DFT results

## hexagonal MoPt5(10-10) surface [P-62m], 16.6 Å film
hybrid DFT (HSE06) results
vacuum work function: 5.28 eV

## La3RhAl3Sn2 [P31m], In substituting for Sn, 1 in 6
DFT (r2SCAN) results
substitutional energy: 0.49 eV

## K2BaMnV2O8 [P-3m1]
DFT (r2SCAN) results
largest on-site spin moment: 4.316 μB

## trigonal Na2ReI6 [P-31m]
rVV10 results
remark: not the ground state
net spin moment: 0.33 μ_B/atom

## Hf2VIn [P4/mmm], Ta substituting for V, 1 in 8
DFT (r2SCAN) results
average DOS within approximately ±0.4 eV of the Fermi level: 1.015 states/eV per atom

## tetragonal AgCuCdGeSe4 [I-4], Ag-site Ni, 1 in 4
r2SCAN+rVV10 results
total spin moment per cell: 1.074 μB
largest on-site spin moment: 0.897 μB

## monoclinic Sc6BSe5 [C2/m]
DFT (LDA) results
average DOS within approximately ±0.4 eV of the Fermi level: 0.453 states/eV per atom

## monoclinic Ga6N3As2Sb [Cm], Ga-site Sn (site 4 of 6), 1 in 18
DFT-PBEsol results
average DOS within approximately ±0.4 eV of the Fermi level: 0.073 states/eV per atom

## trigonal Ba3Nb2TiO9 [P-3m1]
DFT (r2SCAN) results
average volume per atom: 13.5 Å^3/atom

## monoclinic USb2O6 [C2/m], atomically thin sheet, 2 layers
rVV10 results
harmonic mean of the directional hole effective masses: 1.795 m0

## trigonal Fe3Co5Pd2 [P3m1], Fe-site Cu (site 2 of 3), 16.7% Cu
DFT (r2SCAN) results
average DOS within approximately ±0.4 eV of the Fermi level: 0.930 states/eV per atom
spin polarization near E_F: -70.45 %
total spin moment per cell: 33.11 μB
largest on-site spin moment: 2.876 μB

## tetragonal Ca2Ag4ZnGa3 [P-4m2], neutral Ca vacancy, 30-atom cell, from the pure elements
hybrid DFT (HSE06) results
remark: doubtful: it includes the strain energy of another functional's geometry
E_f: 2.94 eV

## Mo3Si4Ge2 [C2]
DFT (r2SCAN) results
photon energy at which the absorption coefficient reaches 10 μm⁻¹: 1.175 eV
power reflection coefficient at 589 nm: 53.44 %
refractive index at 589 nm: 4.956
absorption index k at 589 nm: 2.665
refractive index at 193 nm: 2.403
absorption index k at 193 nm: 3.652

## orthorhombic MnAl2(010) surface [Fddd], 9.8 Å film
DFT-PBEsol results
average nearest-neighbor distance: 2.510 Å
film thickness t from the outermost nuclear positions: 9.089 Å
minimum atomic pair distance r_min: 2.482 Å

## hexagonal RbY2TlS4 [P-6m2]
DFT-PBEsol results
CBM effective mass: 0.77 m0

## ilmenite-type ZnSiO3 [R-3]
SevenNet-0 (machine-learned potential) results
average volume per atom: 9.4 Å^3/atom
measured: ZnSiO3 (C2/c): volume = 11.05 Å³/atom (diffraction)

## A15 V3Co, Co-site Pt, 1 in 8
DFT (r2SCAN) results
cell length a: 4.639 Å
average bond length at the dopant site (12 nearest neighbors): 2.644 Å
change in cell volume per atom: 1.502 %

## rhombohedral AlBN2(11-20) surface [R3m], 7.1 Å film
SCAN+rVV10 results
remark: doubtful: it includes the strain energy of another functional's geometry
γ_surf: 1.67 J m-2

## monoclinic Ga2AlNAs2(010) surface [Cm], 5.6 Å film
DFT (r2SCAN) results
VBM depth below vacuum: 5.41 eV

## hexagonal MgIrGe [P-62m]
DFT-PBEsol results
average DOS within approximately ±0.4 eV of the Fermi level: 0.334 states/eV per atom

## trigonal Ta2Nb2CN(11-20) surface [P3m1], 9.3 Å film
DFT (r2SCAN) results
average nearest-neighbor distance: 2.117 Å
film thickness t from the outermost nuclear positions: 7.684 Å
minimum atomic pair distance r_min: 2.025 Å

## triclinic Mg2Hg3Zn2Te7 [P1], Zn-site Al (site 1 of 2), 1 in 4
DFT (r2SCAN) results
cell length a: 4.584 Å
length of lattice vector b: 10.15 Å
unit-cell edge length c: 11.10 Å
average bond length at the dopant site (4 nearest neighbors): 2.678 Å
change in cell volume per atom: 1.497 %

## Zn4SeS2Te [I-4]
SevenNet-l3i5 (machine-learned potential) results
average volume per atom: 23.2 Å^3/atom

## TaRuCo2 [I4/mmm], (100) surface, 3.7 Å film
DFT (LDA) results
net spin moment: 0.13 μ_B/atom